DFT results

crystal & space group & system & functional & remark & result & measured \\
\hline
trigonal WVS₃Se & P3m1 & - & DFT-HSE06 & - & magnetization M 0.17 μ_B/atom & - \\
Bi$_{3}$SbSeTe$_{5}$ & Cm, no. 8 & -1% isotropic strain within the (100) plane & PET-OMat-S+D3(BJ) (machine-learned potential) & - & strain-induced change in total energy 1.111 meV/atom; average in-plane stress (tensile positive) -0.521 GPa & - \\
Hf$_{2}$BiKO$_{6}$ & I$\bar{4}$2m, no. 121 & - & LDA+U & - & mean atomic volume 13.0 Å³/atom & - \\
ordered Ta$_{0.4}$Nb$_{0.6}$C & P$\bar{6}$m2, no. 187 & - & DFT-PBEsol & - & calculated band-gap energy 0.00 eV & - \\
Ni$_{2}$PtCo$_{2}$ & R3m, no. 160 & (0001) in-plane biaxial strain of +2.4%, no out-of-plane cell relaxation & DFT-PBEsol & - & magnetization M 1.01 μ_B/atom & - \\
Pb$_{3}$AgLa$_{5}$ & P6$_{3}$/mcm, no. 193 & +2.4% isotropic strain within the (10$\bar{1}$0) plane & DFT-r2SCAN & doubtful & D(E) averaged from about 0.4 eV below to about 0.4 eV above E$_{F}$ 0.853 states/eV per atom & - \\
wurtzite HgTe & P6$_{3}$mc, no. 186 & +0.75% isotropic strain within the (11$\bar{2}$0) plane & DFT-PBEsol & without LO-TO splitting & ω$_{max}$(Γ) 133 cm^-1 & HgTe (zinc blende, F-43m): highest zone-centre phonon = 116 cm⁻¹ (film, 1.5 K, resonant Raman scattering) \\
Co$_{9}$WTaTi & P3m1, no. 156 & +2.4% [0001] uniaxial strain & DFT-r2SCAN & - & lattice parameter along the a axis 5.022 Å; c 6.327 Å; density 11.33 g/cm^3; nearest-neighbor distance averaged over all atoms 2.501 Å; shortest Co–neighbor distance in the first coordination shell 2.493 Å; first-shell Co bond distance (max.) 2.587 Å & - \\